{"compound": "Ba2Au3Pb", "space_group": "Pmm2, orthorhombic", "system": "at the lattice parameters of Ba2Au3Ge", "method": "DFT-HSE06", "calculated E_gap [eV]": 0.0}
{"compound": "TiNbMoCo", "space_group": "F-43m, cubic", "method": "SevenNet-l3i5 (machine-learned potential)", "lowest optical phonon frequency at Γ (imaginary shown as negative) [cm^-1]": 47.98}
{"compound": "HgCd6SeTe6", "space_group": "R3m, rhombohedral", "method": "DFT-HSE06", "calculated E_gap [eV]": 0.7}
{"compound": "GaAl3BP5", "space_group": "R3m, rhombohedral", "system": "(0001) in-plane biaxial strain of +2%", "method": "DFT-PBEsol", "lowest optical phonon frequency at Γ (imaginary shown as negative) [cm^-1]": 65.96}
{"compound": "zinc-blende CdS", "space_group": "F-43m", "system": "+1% biaxial strain in the (111) plane", "method": "DFT-HSE06", "calculated E_gap [eV]": 2.0, "experiment": "unstrained CdS (F-43m): band gap 2.5 eV"}
{"compound": "CaCd2ZnTe4", "space_group": "R3m, rhombohedral", "method": "DFT-r2SCAN", "remark": "without LO-TO splitting", "top zone-centre optical mode [cm^-1]": 223}
{"compound": "CaCdBr2", "space_group": "R-3m, rhombohedral", "method": "DFT-r2SCAN", "calculated smallest direct gap [eV]": 2.339}
{"compound": "RbCrF6", "space_group": "R-3, rhombohedral", "method": "DFT-PBEsol", "maximum spin magnetic moment on a single atom [Bohr magnetons]": 0.875}
{"compound": "ScTiP2", "space_group": "R-3m, rhombohedral", "system": "at 10 GPa", "method": "DFT-r2SCAN", "lowest optical phonon frequency at Γ (imaginary shown as negative) [cm^-1]": 228.6}
{"compound": "TaSi", "space_group": "I41md, tetragonal", "system": "at the lattice parameters of TaAs", "method": "r2SCAN+SOC", "D(E) averaged from about 0.2 eV below to about 0.2 eV above EF [states/eV per atom]": 0.796, "Fermi velocity averaged over the Fermi surface [10⁵ m/s]": 2.329}
{"compound": "Mg5Se2Te3", "space_group": "R3m, rhombohedral", "method": "mTASK", "remark": "doubtful", "electron effective mass [m_e]": 0.30}
{"compound": "Mg2Zn3S3Te2", "space_group": "R3m, rhombohedral", "system": "uniaxial ε_[1-100] = +2%, ε⊥ = 0", "method": "PET-OMat-S (machine-learned potential)", "E(ε) − E(0) [meV atom⁻¹]": 2.569, "axial stress under uniaxial loading (tensile positive) [GPa]": 1.627}
{"compound": "MgCu2GeSe4", "space_group": "I-42m", "system": "+1.5% uniaxial strain along [001]", "method": "GW (G0W0@HSE06)", "calculated smallest direct gap [eV]": 1.248}
{"compound": "A15 V3Au", "space_group": "Pm-3n, cubic", "system": "(001) in-plane biaxial strain of +2.4%", "method": "DFT (LDA)", "remark": "without LO-TO splitting", "top zone-centre optical mode [cm^-1]": 257}
{"compound": "InAlO3", "space_group": "R3m, rhombohedral", "system": "under uniaxial strain of +0.5% in the [11-20] direction", "method": "DFT (LDA)", "calculated E_gap [eV]": 2.1}
{"compound": "Co4Ti3Fe", "space_group": "Im-3m, cubic", "system": "at the lattice parameters of Co4Mn3Fe", "method": "SevenNet-l3i5 (machine-learned potential)", "lowest optical phonon frequency at Γ (imaginary shown as negative) [cm^-1]": -98.59}
{"compound": "BaMgSO", "space_group": "Cmcm, orthorhombic", "method": "DFT-PBEsol", "ΔEf [eV/atom]": -2.3}
{"compound": "NaBe4P3", "space_group": "R-3m", "method": "DFT-r2SCAN", "calculated E_gap [eV]": 1.1}
{"compound": "CsBi2F7", "space_group": "Cmmm, orthorhombic", "system": "under uniaxial strain of -0.75% in the [001] direction", "method": "DFT-PBEsol", "E(ε) − E(0) [meV atom⁻¹]": 0.438, "axial stress under uniaxial loading (tensile positive) [GPa]": -0.951}
{"compound": "MgAg4P2", "space_group": "P42/mnm, tetragonal", "method": "DFT-HSE06", "D(E) averaged from about 0.4 eV below to about 0.4 eV above EF [states/eV per atom]": 0.074}
{"compound": "ScHfN2", "space_group": "P63/mmc, hexagonal", "method": "DFT-HSE06", "lowest optical phonon frequency at Γ (imaginary shown as negative) [cm^-1]": 78.92}
{"compound": "SrGeS2", "space_group": "Pm, monoclinic", "method": "DFT (LDA)", "hole effective mass (harmonic mean over directions) [m_e]": 0.405}
{"compound": "NaAgF2", "space_group": "P21/m, monoclinic", "method": "DFT-r2SCAN", "bulk modulus B [GPa]": 65}
{"compound": "HfSiC2", "space_group": "P3m1, trigonal", "method": "DFT-r2SCAN", "lattice parameter a [Å]": 3.365, "c-axis lattice parameter [Å]": 5.339, "density [g/cm^3]": 7.314, "average nearest-neighbor distance ⟨dNN⟩ [Å]": 1.946, "minimum distance from Hf to its nearest neighbors [Å]": 2.077, "longest center-to-vertex distance in the Hf coordination polyhedron [Å]": 2.231}